Melting point: theory against experiment

B2 ScAg (Pm-3m). Calculations give 1517 K with DFT-PBEsol. Measurements give 1523 K (polycrystal, DTA on heating) and 1503 K (B2).

altaite (PbTe). Calculations give 1141 K with DFT-PBEsol and 1233 K with DFT-r2SCAN. In the lab it is 1197 K (CRC Handbook value), 915 °C, or 1188 K, 917 °C, or 1190 K (altaite) and 925 °C, or 1198 K.

Hf5Si4 (P41212). Calculations give 2749 K with PET-MAD, by thermodynamic integration, by a universal potential. Measurements give 2320 °C, or 2593 K (incongruent).

cubic Laves phase LaAl2 (Fd-3m). Calculations give 1668 K with DFT-PBEsol and 1627 K with DFT-r2SCAN. Experiment gives 1405 °C, or 1678 K and 1422 °C, or 1695 K (congruent).